{"compound": "Mg2BaF6", "space_group": "P-3m1, no. 164", "method": "HSE06@PBE", "calculated band gap [eV]": 8.0}
{"compound": "LiAsF6", "space_group": "R-3", "system": "+1.6% biaxial strain in the (0001) plane, other dimensions held", "method": "r2SCAN", "calculated smallest direct gap [eV]": 6.502}
{"compound": "ordered Sr0.5Ca0.5Zr0.5Ti0.5O3", "space_group": "F-43m, no. 216", "method": "PBE", "formation energy [eV/atom]": -3.1}
{"compound": "anatase-type ZrO2", "space_group": "I41/amd", "method": "PBEsol", "static dielectric constant": 16, "experiment": "ZrO2 (phase not stated): static permittivity 25"}
{"compound": "Ru2Sr3S7", "space_group": "C2/m, no. 12", "system": "at 1 GPa", "method": "PBE", "density of states within about 0.4 eV of the Fermi level [states/eV per atom]": 0.520}
{"compound": "α-germanium monotelluride", "system": "+2.4% uniaxial strain along [0001]", "method": "PBEsol", "volume [Å³/atom]": 27, "experiment": "unstrained GeTe (Fm-3m): volume 27.27 Å³/atom (diffraction)"}
{"compound": "Ti2NbVO8", "space_group": "Pmmm", "system": "-1% biaxial strain in the (100) plane", "method": "PBEsol", "longest distance from O to its first shell of neighbours [Å]": 1.980, "strain normal to the (100) plane [%]": 0.775}
{"compound": "FePd3", "space_group": "Pm-3m, no. 221", "system": "on the lattice of Co3Fe", "method": "PBE", "calculated band gap [eV]": 0.0, "experiment": "unstrained FePd3 (Fm-3m): band gap 0 eV (a metal, no gap)"}
{"compound": "ordered Cd0.5Zn0.5S", "space_group": "P3m1, no. 156", "system": "-1.2% biaxial strain in the (10-10) plane", "method": "PBE", "calculated smallest direct gap [eV]": 1.210}
{"compound": "Zn2GeSiN4", "space_group": "Pc", "method": "PBEsol", "hole mass (harmonic mean over directions) [m_e]": 0.706}
{"compound": "Ti3SiSe8", "space_group": "C2/m, no. 12", "method": "PET-OMat-S (machine-learned potential)", "volume [Å³/atom]": 22}
{"compound": "LiNbO3-type zinc metastannate", "space_group": "R3c, no. 161", "method": "rigid-ion Morse (force field)", "volume [Å³/atom]": 11}
{"compound": "C15 Pd2Sr", "method": "PBE", "volume [Å³/atom]": 21, "experiment": "volume 19.77 Å³/atom (diffraction)"}
{"compound": "ordered CdTe0.25Se0.75", "space_group": "P-43m, no. 215", "system": "on the lattice of Hg4TeSe3", "method": "HSE06", "calculated smallest direct gap [eV]": 1.399}
{"compound": "BiSbTe3", "system": "sheet", "method": "PBE0@PBE", "ionization energy [eV]": 5.8}
{"compound": "V3SSe2Te3", "system": "two-dimensional (2D) nanosheet", "method": "rev-vdW-DF2", "remark": "doubtful", "density of states within about 0.2 eV of the Fermi level [states/eV per atom]": 0.596}
{"compound": "LiSbOSe", "space_group": "R3m, no. 160", "method": "SevenNet-l3i5 (machine-learned potential)", "volume [Å³/atom]": 18}
{"compound": "tungsten triselenide", "space_group": "P4/nmm, no. 129", "method": "MS2", "remark": "doubtful: so small a gap may close between the k-points", "calculated band gap [eV]": 0.1}
{"compound": "ordered PbZr0.5Ti0.5O3", "space_group": "Pmm2, no. 25", "system": "+0.75% uniaxial strain along [100]", "method": "PBEsol", "energy relative to the unstrained cell [meV/atom]": 0.362, "uniaxial stress, positive in tension [GPa]": 1.181}
{"compound": "vacancy-ordered double perovskite rubidium hexachlorotellurate", "method": "PET-MAD-S 1.6 (machine-learned potential)", "volume [Å³/atom]": 30, "experiment": "volume 29.77 Å³/atom (diffraction)"}
{"compound": "ordered Cd0.875Zn0.125S", "space_group": "P3m1, no. 156", "system": "-0.8% biaxial strain in the (11-20) plane", "method": "LDA", "mean electron effective mass [m_e]": 0.11}
{"compound": "ordered Ga0.5Al0.5PN2", "space_group": "Pmm2, no. 25", "system": "on the lattice of GaAlB2N4", "method": "LDA", "density of states within about 0.2 eV of the Fermi level [states/eV per atom]": 0.251}
{"compound": "GaInO3", "space_group": "Cm, no. 8", "method": "SevenNet-0 (machine-learned potential)", "formation energy [eV/atom]": -1.6}
{"compound": "wurtzite cadmium selenide", "system": "-3% uniaxial strain along [0001]", "method": "optB88-vdW", "lowest optical phonon at the zone centre (negative if imaginary) [cm⁻¹]": 31.79}
{"compound": "Pb3Ge2Sn", "space_group": "P3m1, no. 156", "method": "r2SCAN+rVV10", "remark": "doubtful: it includes the strain energy of another functional's geometry", "formation energy [eV/atom]": 0.2}
{"compound": "SnSi5C3Ge3", "space_group": "P3m1, no. 156", "method": "PET-MAD-S 1.6 (machine-learned potential)", "lowest optical phonon at the zone centre (negative if imaginary) [cm⁻¹]": -33.22}
{"compound": "CGeSi4", "space_group": "Imm2", "method": "PBE", "remark": "doubtful", "density of states within about 0.2 eV of the Fermi level [states/eV per atom]": 0.069}
{"compound": "zirconium mononitride", "space_group": "P6_3/mmc, no. 194", "system": "-4.5% biaxial strain in the (0001) plane", "method": "PBE", "calculated band gap [eV]": 0.0, "experiment": "unstrained ZrN (NaCl type, Fm-3m): band gap 0 eV (a metal, no gap)"}
{"compound": "Hf2SnSiO8", "space_group": "I-4m2", "method": "PBEsol", "remark": "without LO-TO splitting", "highest zone-center phonon frequency [cm-1]": 943}
{"compound": "alpha-mercury(II) iodide", "system": "+2.4% biaxial strain in the (001) plane, other dimensions held", "method": "PBEsol0", "calculated band gap [eV]": 2.6, "experiment": "unstrained HgI2 (red tetragonal, P42/nmc): band gap 2.1 eV (300 K)"}
{"compound": "Gd3CeO4", "space_group": "Amm2", "system": "at 5 GPa", "method": "HSEsol", "net magnetic moment [μB/atom]": 3.2}
{"compound": "ZnSiPSb", "space_group": "Pmm2, no. 25", "method": "PBE", "volume [Å³/atom]": 24}